First-principles data

Experiment gives MgO (Fm-3m) an electronic permittivity of 2.964 (cubic). Calculations on MgO (Fm-3m) with DFT-PBEsol yield an ε$_{∞}$ (isotropic average) of 3.164.

With DFT-r2SCAN, we obtain for VNbC$_{2}$ (P$\bar{6}$m2, no. 187) (at p = 15 GPa) (remark: doubtful: the cells may be in different spin or electronic states, so their differences needn't come from the stated change) a mean density of states in a window of roughly ±0.2 eV centred on E$_{F}$ of 0.537 states/eV per atom, a mean Fermi speed of 3.483 10⁵ m/s, an electron spin polarization in an energy window around E$_{F}$ of 15.16 % and a largest local magnetic moment (spin contribution) of 0.730 μ_B.

Calculations on MnCoBi (Pnma) with PW91 yield a mean density of states in a window of roughly ±0.4 eV centred on E$_{F}$ of 0.726 states/eV per atom, an electron spin polarization in an energy window around E$_{F}$ of -10.60 % and a largest local magnetic moment (spin contribution) of 3.273 μ_B.

Calculations on ZnNTe$_{3}$ (C2/m, no. 12) with DFT (LDA) yield a mean density of states in a window of roughly ±0.2 eV centred on E$_{F}$ of 0.479 states/eV per atom.

Calculations on ordered Si$_{0.5}$Ge$_{0.5}$ (P$\bar{3}$m1, no. 164) with GFN1-xTB (tight binding) yield a c$_{44}$ of 29.50 GPa.

Calculations on Hf$_{2}$Zr$_{2}$VN$_{5}$ (R$\bar{3}$m, no. 166) with rSCAN yield a volume of 11 Å^3/atom.

With DFT (LDA), we obtain for SnSiC2 (P-3m1) (remark: doubtful: it includes the strain energy of another functional's geometry) a heat of formation of 0.8 eV atom⁻¹.

With MACE-MPA-0 (machine-learned potential), we obtain for V$_{3}$Sb$_{2}$ (R$\bar{3}$m, no. 166) (ε$_{biax}$ = -1% in the (0001) plane) an E(ε) − E(0) of 2.388 meV atom⁻¹ and an average in-plane stress (tensile positive) of -2.191 GPa.

With vdW-DF-C09, we obtain for RuWO5 (P4/nmm) (remark: doubtful: it includes the strain energy of another functional's geometry) a total energy with respect to the I4mm-ordered phase of -26.04 meV atom⁻¹.

With DFT-PBEsol, we obtain for YScGaN$_{3}$ (Cm, no. 8) a heat of formation of -1.3 eV atom⁻¹.

With MACE-MPA-0 (machine-learned potential), we obtain for KLaRu$_{2}$O$_{6}$ (I$\bar{4}$2m, no. 121) (ε$_{biax}$ = -0.75% in the (001) plane) a volume of 12 Å^3/atom.

Calculations on cubic TiS2 (Fd-3m) with PET-OMAD-S+D3(BJ) (machine-learned potential) (remark: without LO-TO splitting) yield a top zone-centre optical mode of 387 cm-1.

With DFT-PBE, we obtain for TiAs (Fm$\bar{3}$m, no. 225) (remark: without LO-TO splitting) a top zone-centre optical mode of 260 cm-1.

With LDA (VWN), we obtain for LuIn$_{2}$Si (P4/mmm, no. 123) a mean Fermi speed of 7.397 10⁵ m/s.

When unstrained Ge (diamond cubic, Fd-3m) is measured, the highest zone-centre phonon is 300.5 cm⁻¹ (300 K, micro-Raman spectroscopy). With Tersoff (force field), we obtain for 4H-Ge (P6$_{3}$/mmc, no. 194) (shear strain of +1.8% between the [1$\bar{1}$00] and [11$\bar{2}$0] directions) (remark: without LO-TO splitting) a top zone-centre optical mode of 334 cm-1.

Calculations on ordered AlAs$_{0.5}$Sb$_{0.5}$ (R3m, no. 160) with PBEsol+D3 yield a theoretical electronic band gap of 0.4 eV.

With DFT-r2SCAN, we obtain for Ca$_{2}$AuAgSb$_{4}$ (P$\bar{4}$m2, no. 115) (using the La$_{2}$AuAgSb$_{4}$ cell parameters) a mean density of states in a window of roughly ±0.2 eV centred on E$_{F}$ of 0.557 states/eV per atom.

Experimentally, unstrained RbZn4As3 (P4/mmm) has a volume of 22.52 Å³/atom (200 K, diffraction). With DFT-r2SCAN, we obtain for RbZn4As3 (P4/mmm) (+1.5% biaxial strain in the (001) plane) a volume of 23 Å^3/atom.

When unstrained MnNi3 (Cu3Au type, Pm-3m) is measured, the saturation moment per atom is 1.1 μB (0 K, ordered state). With DFT-PBE, we obtain for L12 MnNi$_{3}$ (Pm$\bar{3}$m, no. 221) ((111) in-plane biaxial strain of +1%, no out-of-plane cell relaxation) a total magnetic moment per atom of 1.2 μ_B/atom.

As measured, BaZnOS (Cmcm) has a band gap of 3.9 eV (powder, diffuse reflectance). With r²SCAN+D3(BJ)-ATM, we obtain for BaZnOS (Cmcm, no. 63) a theoretical electronic band gap of 2.7 eV.

Experiment gives PbZrO3 (Amm2) a volume of 14.36 Å³/atom (diffraction). Calculations on PbZrO$_{3}$ (Amm2, no. 38) with DFT-r2SCAN yield a volume of 15 Å^3/atom.

Calculations on HfZrN2 (C2/m) with DFT (LDA) yield a mean density of states in a window of roughly ±0.2 eV centred on E$_{F}$ of 0.307 states/eV per atom.

Calculations on GeSi$_{2}$O$_{6}$ (C222, no. 21) with PW91 (remark: doubtful) yield a hole effective mass (harmonic mean over directions) of 3.062 mₑ.

With GFN1-xTB (tight binding), we obtain for CoPtNi$_{2}$Si$_{4}$ (Pm, no. 6) (ε$_{biax}$ = +1% in the (001) plane) (remark: doubtful: it relaxed to a cell whose proportions differ from the given one's by over 8%) a volume of 14 Å^3/atom.

Experiment gives unstrained CdSe (P63mc) a volume of 28.05 Å³/atom (diffraction). With Stillinger-Weber (force field), we obtain for wurtzite CdSe (+3% axial strain in the [11$\bar{2}$0] direction) a volume of 28 Å^3/atom.

Calculations on CdHgPF (P-6m2) with PW91 yield a theoretical electronic band gap of 0.0 eV.

With mBJ, we obtain for ordered In$_{0.25}$Ga$_{0.5}$Al$_{0.25}$As (Pm, no. 6) a theoretical electronic band gap of 0.9 eV.

With DFT-PBEsol, we obtain for BaCdF$_{4}$ (R$\bar{3}$m, no. 166) an effective mass of electrons of 0.53 mₑ.

Calculations on Hf$_{2}$TiS$_{6}$ (P$\bar{3}$m1, no. 164) (using the Hf$_{2}$TiSe$_{6}$ cell parameters) with DFT (LDA) yield a theoretical minimum direct band gap of 0.579 eV.

With DFT-r2SCAN, we obtain for half-Heusler LiInGe a heat of formation of -0.3 eV atom⁻¹.

With DFT-r2SCAN, we obtain for V$_{6}$CN$_{2}$ (P312, no. 149) a mean density of states in a window of roughly ±0.2 eV centred on E$_{F}$ of 0.469 states/eV per atom.

With vdW-DF2, we obtain for CuSbBr$_{4}$ (P2/m, no. 10) a lowest zone-centre optic mode frequency (negative when imaginary) of 32.84 cm-1.